Sn2Ge2SSe7 (space group Pm) / r²SCAN+D3(BJ) / lattice constant a: 6.402 Å / b: 3.694 Å / c-axis lattice parameter: 12.27 Å
Ta₃AlC₂ MAX phase, In dopant on a Ta site (3-fold site), substituted fraction x = 1/24 / DFT-r2SCAN / lattice constant a: 3.098 Å / c-axis lattice parameter: 19.24 Å / average nearest-neighbor distance at the 3-coordinate dopant site: 2.488 Å / relative change in mean atomic volume: 0.945 %
Na₂LiCoH₆ (space group P3̄m1, no. 164) / DFT-HSE06 / lattice constant a: 5.050 Å / c-axis lattice parameter: 4.748 Å / ρ_calc: 1.867 g cm⁻³ / mean nearest-neighbour distance: 1.741 Å / minimum nearest-neighbour distance: 1.546 Å
orthorhombic CaTiO3 (space group Pnma), Zn substituting for Ca, 1 in 8 / DFT-PBEsol / lattice constant a: 5.458 Å / b: 7.586 Å / c-axis lattice parameter: 5.319 Å / average nearest-neighbor distance at the 8-coordinate dopant site: 2.463 Å / relative change in mean atomic volume: -0.022 %
Ta₂WS₅Se (space group Cm, no. 8) / r²SCAN+D3(BJ) / lattice constant a: 5.715 Å / b: 9.874 Å / c-axis lattice parameter: 6.433 Å / ρ_calc: 7.516 g cm⁻³ / mean nearest-neighbour distance: 2.438 Å / angle between the a and c axes of the conventional cell: 107.1 degrees
NbPtSi (space group Pnma, no. 62) / DFT-r2SCAN / lattice constant a: 6.465 Å / b: 3.819 Å / c-axis lattice parameter: 7.382 Å / ρ_calc: 11.52 g cm⁻³ / mean nearest-neighbour distance: 2.486 Å / minimum nearest-neighbour distance: 2.400 Å [measured: a = 6.411, b = 3.817, c = 7.356 Å (diffraction, on the paper's own axes)]
alpha-FeSi₂, Sc dopant on a Fe site, substituted fraction x = 1/8 / DFT-r2SCAN (remark: doubtful) / lattice constant a: 2.755 Å / c-axis lattice parameter: 5.181 Å / average nearest-neighbor distance at the 8-coordinate dopant site: 2.587 Å / relative change in mean atomic volume: 7.183 %
RbTlI₂ (space group R3̄m, no. 166) / DFT-r2SCAN / lattice constant a: 5.112 Å / c-axis lattice parameter: 25.08 Å / ρ_calc: 4.772 g cm⁻³ / mean nearest-neighbour distance: 3.589 Å / mean nearest-neighbour (NN) distance of rubidium for a coordination number of 6: 3.674 Å
Sc₆IrCo₅ (space group C2/m, no. 12) / DFT-PBEsol / lattice constant a: 4.383 Å / b: 13.13 Å / c-axis lattice parameter: 6.188 Å
Cd₄Se₃Te (space group Pm, no. 6), P dopant on a Se site (site 3 of 3), substituted fraction x = 1/12 / DFT-r2SCAN / lattice constant a: 7.239 Å / b: 4.346 Å / c-axis lattice parameter: 7.655 Å / average nearest-neighbor distance at the 4-coordinate dopant site: 2.501 Å / relative change in mean atomic volume: -0.898 %
YO (space group R-3m) / DFT-r2SCAN / lattice constant a: 3.594 Å / c-axis lattice parameter: 19.38 Å / ρ_calc: 4.822 g cm⁻³ / mean nearest-neighbour distance: 2.224 Å / minimum nearest-neighbour distance: 2.192 Å
mullite-type Bi₂Fe₄O₉, As dopant on a Bi site, substituted fraction x = 1/4 / DFT-r2SCAN (remark: not the ground state) / lattice constant a: 8.019 Å / b: 8.389 Å / c-axis lattice parameter: 6.020 Å / average nearest-neighbor distance at the 4-coordinate dopant site: 2.009 Å / relative change in mean atomic volume: -1.609 %
BaSrGe₂ (space group Pmc2₁, no. 26) / DFT-r2SCAN / lattice constant a: 4.231 Å / b: 6.325 Å / c-axis lattice parameter: 9.197 Å
In5P2As3 (space group C2), N substituting for P, 1 in 6 / DFT-r2SCAN / lattice constant a: 13.31 Å / b: 5.964 Å / c-axis lattice parameter: 9.415 Å / average nearest-neighbor distance at the 4-coordinate dopant site: 2.233 Å / relative change in mean atomic volume: -3.270 %
VTaCSi (space group P3̄m1, no. 164), B dopant on a C site (next to 6 V), substituted fraction x = 1/8 / DFT-r2SCAN / lattice constant a: 3.094 Å / c-axis lattice parameter: 12.10 Å / average nearest-neighbor distance at the 6-coordinate dopant site: 2.119 Å / relative change in mean atomic volume: 0.443 %
Ta₄V₃Rh (space group P4/mmm, no. 123), Ti dopant on a vanadium site (site 3 of 3), substituted fraction x = 1/12 / DFT-r2SCAN / lattice constant a: 4.448 Å / c-axis lattice parameter: 6.344 Å / average nearest-neighbor distance at the 8-coordinate dopant site: 2.760 Å / relative change in mean atomic volume: 0.636 %
CuPtF₆ (space group R3̄, no. 148), vanadium dopant on a Pt site, substituted fraction x = 1/4 / DFT-r2SCAN / lattice constant a: 4.953 Å / c-axis lattice parameter: 13.72 Å / average nearest-neighbor distance at the 6-coordinate dopant site: 1.797 Å / relative change in mean atomic volume: 0.161 %
V4InAlC2 (space group P-6m2) / DFT-r2SCAN / lattice constant a: 2.949 Å / c-axis lattice parameter: 13.32 Å
VSi₂ (space group P3₂12, no. 153), Bi dopant on a vanadium site, substituted fraction x = 1/9 / DFT-r2SCAN / lattice constant a: 4.601 Å / c-axis lattice parameter: 6.508 Å / average nearest-neighbor distance at the 10-coordinate dopant site: 2.803 Å / relative change in mean atomic volume: 6.722 %
LaSc3Al8 (space group Cm), Ti substituting for Sc (next to 12 Al, 3 La and 1 Sc), 1 in 9 / DFT-r2SCAN / lattice constant a: 9.385 Å / b: 5.422 Å / c-axis lattice parameter: 9.504 Å / average nearest-neighbor distance at the 16-coordinate dopant site: 3.236 Å / relative change in mean atomic volume: -0.835 %
wurtzite InAs (space group P6₃mc, no. 186), Ta dopant on an In site, 12.5% Ta doping / DFT-r2SCAN / lattice constant a: 4.301 Å / c-axis lattice parameter: 7.061 Å / average nearest-neighbor distance at the 4-coordinate dopant site: 2.552 Å / relative change in mean atomic volume: -0.758 %
Ni4Zn (space group I4/m) / DFT-PBEsol / lattice constant a: 5.538 Å / c-axis lattice parameter: 3.510 Å / ρ_calc: 9.261 g cm⁻³ / mean nearest-neighbour distance: 2.449 Å / minimum nearest-neighbour distance: 2.443 Å
Ga₄PAsSb₂ (space group Pmm2, no. 25) / DFT-r2SCAN / lattice constant a: 4.134 Å / b: 8.271 Å / c-axis lattice parameter: 5.845 Å
YSc₇N₈ (space group P4/mmm, no. 123), O dopant on a N site (site 2 of 5), 6.25% O doping / DFT-r2SCAN / lattice constant a: 3.218 Å / c-axis lattice parameter: 18.23 Å / average nearest-neighbor distance at the 6-coordinate dopant site: 2.287 Å / relative change in mean atomic volume: -0.359 %
Rb₂LiCrBr₆ (space group P3̄m1, no. 164), Ba dopant on a Rb site, substituted fraction x = 1/6 / DFT-r2SCAN / lattice constant a: 7.370 Å / c-axis lattice parameter: 6.384 Å / average nearest-neighbor distance at the 9-coordinate dopant site: 3.499 Å / relative change in mean atomic volume: -1.077 %
Zn₂SiO₅ (space group Imm2, no. 44), B dopant on a Si site, substituted fraction x = 1/4 / DFT-r2SCAN / lattice constant a: 7.669 Å / b: 10.95 Å / c-axis lattice parameter: 5.048 Å / average nearest-neighbor distance at the 4-coordinate dopant site: 1.477 Å / relative change in mean atomic volume: -2.387 %
xilingolite (Pb₃Bi₂S₆), Sn dopant on a Bi site (site 2 of 2), 25% Sn doping / DFT-r2SCAN / lattice constant a: 13.41 Å / b: 4.111 Å / c-axis lattice parameter: 21.13 Å / average nearest-neighbor distance at the 6-coordinate dopant site: 2.761 Å / relative change in mean atomic volume: -1.194 %
orthorhombic EuI₂ (space group Pbca, no. 61), Br dopant on an I site (3-fold site), substituted fraction x = 1/16 / DFT-PBEsol / lattice constant a: 7.687 Å / b: 14.73 Å / c-axis lattice parameter: 8.043 Å / average nearest-neighbor distance at the 3-coordinate dopant site: 3.059 Å / relative change in mean atomic volume: -0.867 %
CaF₂ (space group Pnma, no. 62), W dopant on a Ca site, substituted fraction x = 1/8 / DFT-r2SCAN / lattice constant a: 5.984 Å / b: 3.568 Å / c-axis lattice parameter: 7.127 Å / average nearest-neighbor distance at the 7-coordinate dopant site: 2.365 Å / relative change in mean atomic volume: 2.722 %
ZrF₄ (space group I4₁/amd, no. 141), Bi dopant on a Zr site, substituted fraction x = 1/8 / DFT-HSE06 / lattice constant a: 6.567 Å / c-axis lattice parameter: 5.833 Å / average nearest-neighbor distance at the 8-coordinate dopant site: 2.238 Å / relative change in mean atomic volume: 2.249 %
BaCrNiAs₂ (space group I4̄m2, no. 119) / DFT-PBEsol / lattice constant a: 3.911 Å / c-axis lattice parameter: 12.96 Å
Au₅Zn₂ (space group C2/c, no. 15) / DFT-r2SCAN / lattice constant a: 12.87 Å / b: 4.910 Å / c-axis lattice parameter: 7.371 Å / ρ_calc: 15.95 g cm⁻³ / mean nearest-neighbour distance: 2.709 Å / angle between the a and c axes of the conventional cell: 94.18 degrees